Within PBEsol, Lu2Ba2O5 in #123 is found to have a volume of 16.8 Å³ per atom.
La2CuC in Immm was studied in MACE-MPA-0 (machine-learned potential), where its volume equals 25.3 Å³ per atom.
Zr2Sn in I4/mcm was studied in PBEsol, where its volume equals 22.2 Å³ per atom.
Within SevenNet-0 (machine-learned potential), HgCuNaSiSSe3 in #1 is found to have a volume of 25.2 Å³ per atom.
Within PBEsol, TiSiO4 in #30 is found to have a volume of 8.9 Å³ per atom.
Li2GeI4 in #12 was studied in PBEsol, where its volume equals 30.0 Å³ per atom.
Within Stillinger-Weber (force field), Zn2STe in #156 (under uniaxial strain of +3% in the [11-20] direction) is found to have a volume of 24.3 Å³ per atom.
SnHgLi2Te4 in #121 was studied in vdW-DF2, where its volume equals 36.2 Å³ per atom.
LuScGe2 in Amm2 was studied in r2SCAN, where its volume equals 20.0 Å³ per atom.
full-Heusler Rh2MnGe was studied in HSE06, where its volume equals 13.8 Å³ per atom.
CrS2 in Pa-3 was studied in HSE06, where its volume equals 16.0 Å³ per atom.
GaBNP in #156 (under biaxial strain of -1.5% in the (10-10) plane) was studied in vdW-DF-cx, where its volume equals 11.7 Å³ per atom.
Within PET-OMat-S (machine-learned potential), Ge7C9 in #156 is found to have a volume of 11.6 Å³ per atom.
alpha-BaZrP2O8 in C2/m was studied in LDA, where its volume equals 14.4 Å³ per atom.
Within HSE06+D3(BJ), In2TeSe in #1 is found to have a volume of 27.5 Å³ per atom.
Within PET-OMAD-S (machine-learned potential), TlSe-type InTe is found to have a volume of 30.6 Å³ per atom. In experiments on InTe (Fm-3m), the volume is 29.22 Å³/atom (diffraction).
Ag3Zn in I4/mmm was studied in r2SCAN+rVV10, where its volume equals 16.2 Å³ per atom.
Within HSE06, Na2AgCl3 in Immm is found to have a volume of 22.4 Å³ per atom.
Within r2SCAN, Ag3AsS4 in #121 is found to have a volume of 22.7 Å³ per atom. In experiments on Ag3AsS4 (Pmn21), the volume is 22.33 Å³/atom (diffraction).
ZrTi4HfN6 in #123 was studied in PBEsol, where its volume equals 10.2 Å³ per atom.
AuAgCs2Te2 in #187 (under uniaxial strain of -1% in the [0001] direction) was studied in r2SCAN50, where its volume equals 36.2 Å³ per atom.
RhNi5Sc2B4 in #65 was studied in HSE06, where its volume equals 10.7 Å³ per atom.
Within r2SCAN, FeAgI4 in #82 (remark: not the ground state) is found to have a volume of 40.3 Å³ per atom.
Within PBEsol, NaRb5O2Te in #123 is found to have a volume of 34.7 Å³ per atom.
Within BEEF-vdW, YAlO3 in Pnma (at 6 GPa) is found to have a volume of 10.2 Å³ per atom. As measured, YAlO3 (P63/mmc) at ambient pressure has a volume of 12.34 Å³/atom (diffraction).
Within r2SCAN, AuPd2RhMg4 in #166 (under uniaxial strain of -2% in the [0001] direction) is found to have a volume of 15.6 Å³ per atom.
CaGeF6 in #166 was studied in PBEsol+D3, where its volume equals 11.5 Å³ per atom.
Ga2In2P3Sb in #35 was studied in HSE06, where its volume equals 25.0 Å³ per atom.
Rh2BaGeAs in #107 (under biaxial strain of +3% in the (001) plane) was studied in r2SCAN+SOC, where its volume equals 22.1 Å³ per atom.
GaAu2Y3 in #123 (under uniaxial strain of -0.75% in the [100] direction) was studied in r2SCAN+SOC, where its volume equals 22.8 Å³ per atom.
Within HSE06, FePd2Cu in P4/mmm (+0.75% uniaxial strain along [001]) (remark: doubtful: the cells may be in different spin or electronic states, so their differences needn't come from the stated change) is found to have a volume of 14.1 Å³ per atom.
Within SevenNet-0+D3(BJ) (machine-learned potential), InYO3 in #8 is found to have a volume of 13.3 Å³ per atom. Experiment gives InYO3 (P63cm) a volume of 13.86 Å³/atom (diffraction).